Q: What does EAM (force field) give for Ta4Au (space group I4/m) (+1% biaxial strain in the (110) plane)?
A: The wavenumber of the lowest-lying optical phonon at the Brillouin zone centre (negative if imaginary) is 86.43 1/cm.

Q: What does PET-MAD-S 1.6+D3(BJ) (machine-learned potential) give for Mg3SeTe2 (space group I-4m2)?
A: The wavenumber of the lowest-lying optical phonon at the Brillouin zone centre (negative if imaginary) is 52.82 1/cm, the mean phonon thermal conductivity κ_ph at a temperature of 300 K is 11.09 W/m·K, the κ_lat ⊥ c at 300 K is 12.24 W/m·K and the direction-averaged lattice contribution to the thermal conductivity at 300 K with every element isotopically pure is 11.69 W/m·K.

Q: What does PET-OMAD-S+D3(BJ) (machine-learned potential) give for cubic ZrOsIrAl (space group No. 216)?
A: The wavenumber of the lowest-lying optical phonon at the Brillouin zone centre (negative if imaginary) is 176.6 1/cm, the mean phonon thermal conductivity κ_ph at a temperature of 300 K is 23.00 W/m·K and the direction-averaged lattice contribution to the thermal conductivity at 300 K with every element isotopically pure is 23.86 W/m·K.

Q: What does HSE06 give for tetragonal B₄CO₄ (space group No. 82)?
A: The wavenumber of the lowest-lying optical phonon at the Brillouin zone centre (negative if imaginary) is 494.6 1/cm.

Task: estimate the CHGNet 0.3.0 (machine-learned potential) result for monoclinic Ru₂Co₂Ni (space group No. 10) ((001) in-plane biaxial strain of -2%).
Answer: wavenumber of the lowest-lying optical phonon at the Brillouin zone centre (negative if imaginary) 15.48 1/cm

Task: estimate the r2SCAN result for triclinic ordered RuAl₀.₇₅In₂.₂₅ (space group No. 1) ((001) in-plane biaxial strain of -1.2%).
Answer: wavenumber of the lowest-lying optical phonon at the Brillouin zone centre (negative if imaginary) 44.99 1/cm

Q: What does r2SCAN give for monoclinic Na₃Ag₂AuF₆ (space group No. 12) ((001) in-plane biaxial strain of -1.6%)?
A: The wavenumber of the lowest-lying optical phonon at the Brillouin zone centre (negative if imaginary) is 52.59 1/cm, the direction-averaged optical dielectric constant is 3.297 and the zero-frequency electronic refractive index (directional average) is 1.816.

Task: estimate the PET-MAD-S 1.6 (machine-learned potential) result for cubic Ti₂AgGa (space group No. 225).
Answer: wavenumber of the lowest-lying optical phonon at the Brillouin zone centre (negative if imaginary) 115.4 1/cm

Task: estimate the r2SCAN result for SrCu3O4 (space group Cmmm).
Answer: wavenumber of the lowest-lying optical phonon at the Brillouin zone centre (negative if imaginary) 123.1 1/cm

Task: estimate the HSE06 result for hexagonal TaPt₆Si₄ (space group No. 187).
Answer: wavenumber of the lowest-lying optical phonon at the Brillouin zone centre (negative if imaginary) 16.83 1/cm

Q: What does HSE06+D3 give for hexagonal LaFCl₂ (space group No. 194)?
A: The wavenumber of the lowest-lying optical phonon at the Brillouin zone centre (negative if imaginary) is 17.00 1/cm.

Task: estimate the r2SCAN result for Zn6S4SeTe (space group P3m1).
Answer: wavenumber of the lowest-lying optical phonon at the Brillouin zone centre (negative if imaginary) 33.81 1/cm, mean phonon thermal conductivity κ_ph at a temperature of 300 K 10.52 W/m·K, κ_lat ⊥ c at 300 K 12.41 W/m·K and direction-averaged lattice contribution to the thermal conductivity at 300 K with every element isotopically pure 10.95 W/m·K

Task: estimate the MACE-MPA-0 (machine-learned potential) result for trigonal Hg₅MnSe₂Te₄ (space group No. 156) (remark: not the ground state).
Answer: wavenumber of the lowest-lying optical phonon at the Brillouin zone centre (negative if imaginary) 16.31 1/cm

Task: estimate the PBEsol result for CdGaAsO (space group R3m).
Answer: wavenumber of the lowest-lying optical phonon at the Brillouin zone centre (negative if imaginary) 58.22 1/cm

Task: estimate the HSE06 result for TaNi2In (space group Fm-3m).
Answer: wavenumber of the lowest-lying optical phonon at the Brillouin zone centre (negative if imaginary) 148.1 1/cm

Q: What does rigid-ion Morse (force field) give for Zr3TiO8 (space group P-43m)?
A: The wavenumber of the lowest-lying optical phonon at the Brillouin zone centre (negative if imaginary) is 32.24 1/cm.

Task: estimate the SevenNet-l3i5 (machine-learned potential) result for AuAl (space group P213).
Answer: wavenumber of the lowest-lying optical phonon at the Brillouin zone centre (negative if imaginary) 46.28 1/cm

Task: estimate the PBEsol result for trigonal magnesium carbonate (MgCO₃) (space group No. 150) (uniaxially strained by +1% along [0001]).
Answer: wavenumber of the lowest-lying optical phonon at the Brillouin zone centre (negative if imaginary) 125.0 1/cm, mean phonon thermal conductivity κ_ph at a temperature of 300 K 8.617 W/m·K, κ_lat ⊥ c at 300 K 9.057 W/m·K, lattice thermal conductivity parallel to c (300 K) 7.737 W/m·K and direction-averaged lattice contribution to the thermal conductivity at 300 K with every element isotopically pure 8.701 W/m·K
In experiments on MgCO3 (R-3c), the thermal conductivity is 7.95 W/(m K) (polycrystal, 99% dense, 308 K, measured on a machined disk). In experiments on unstrained MgCO3 (magnesite, R-3c), the thermal conductivity is 5.83 W/(m K) (polycrystal, 298 K) and the thermal conductivity is 5.84 W/(m K) (293 K).

Task: estimate the PBEsol result for tetragonal Zr₄TiCu (space group No. 123).
Answer: wavenumber of the lowest-lying optical phonon at the Brillouin zone centre (negative if imaginary) 69.95 1/cm

Task: estimate the r2SCAN result for trigonal In₃PSb₂ (space group No. 156) (remark: metallic, and in good metals electrons carry most of the heat; the lattice part leaves out scattering by electrons, so may be too high).
Answer: wavenumber of the lowest-lying optical phonon at the Brillouin zone centre (negative if imaginary) 32.11 1/cm, mean phonon thermal conductivity κ_ph at a temperature of 300 K 10.53 W/m·K, κ_lat ⊥ c at 300 K 10.76 W/m·K, lattice thermal conductivity parallel to c (300 K) 10.09 W/m·K and direction-averaged lattice contribution to the thermal conductivity at 300 K with every element isotopically pure 10.59 W/m·K

Q: What does PET-OMAD-S+D3(BJ) (machine-learned potential) give for rhombohedral ordered InP₀.₂As₀.₈ (space group No. 160)?
A: The wavenumber of the lowest-lying optical phonon at the Brillouin zone centre (negative if imaginary) is 30.04 1/cm, the mean phonon thermal conductivity κ_ph at a temperature of 300 K is 17.64 W/m·K, the κ_lat ⊥ c at 300 K is 18.41 W/m·K and the direction-averaged lattice contribution to the thermal conductivity at 300 K with every element isotopically pure is 17.68 W/m·K.
In the lab, InP0.2As0.8 (alloy, F-43m) shows a thermal conductivity of 0.15 W/(cm K) (polycrystal, 300 K, melt-grown).

Q: What does r2SCAN give for rhombohedral InGa₄NAs₄ (space group No. 160)?
A: The wavenumber of the lowest-lying optical phonon at the Brillouin zone centre (negative if imaginary) is 41.87 1/cm.

Q: What does PET-MAD-S 1.6 (machine-learned potential) give for cubic Au₃TaSe₄ (space group No. 215)?
A: The wavenumber of the lowest-lying optical phonon at the Brillouin zone centre (negative if imaginary) is 15.07 1/cm.

Task: estimate the rev-vdW-DF2 result for monoclinic BiAsTe (space group No. 12) (at 1 GPa).
Answer: wavenumber of the lowest-lying optical phonon at the Brillouin zone centre (negative if imaginary) -46.43 1/cm